{"formula": "S₂As₂O₉", "sg": "#14", "xc": "HSE06+D3(BJ)", "V/N [A^3/atom]": 13.7, "lab value": "volume 14.13 Å³/atom (diffraction)"}